First-principles data

Sr$_3$Co(CN)$_3$ (P6$_3$/m) | r²SCAN's bands fitted to HSE06's (with spin-orbit coupling) | electronic band gap used (HSE06 hybrid functional, spin-orbit effects included) 1.68 eV
Mg$_2$MnTiO$_5$ (Ima2) | r²SCAN+U | min. optical phonon freq. -132 cm-1
RhCu2Al7 (P4/mnc), (112) surface | r2SCAN | E$_{vac}$ − E$_F$ 4.21 eV
Tb5SnTe5 (C2/m), (101) surface | r²SCAN+rVV10 | E$_{vac}$ − E$_F$ 3.71 eV
Sr$_3$Sn$_2$O$_7$ (Cmcm) | DD-r²SCANH with spin-orbit coupling | offset of the lowest direct gap above the band gap computed with DD-r²SCANH 0.13 eV
SrFe2OS2 (Pmmn) | r2SCAN | volume 18.7 A^3/atom
Ag$_3$SnTe$_3$ (P2$_1$/c) | r²SCAN+rVV10 | total magnetic moment per atom 0.00 μB/atom
Ca$_3$La$_3$(BO$_3$)$_5$ (P6$_3$mc) | r2SCAN | volume 11.8 A^3/atom; vs experiment: volume 11.84 Å³/atom (diffraction)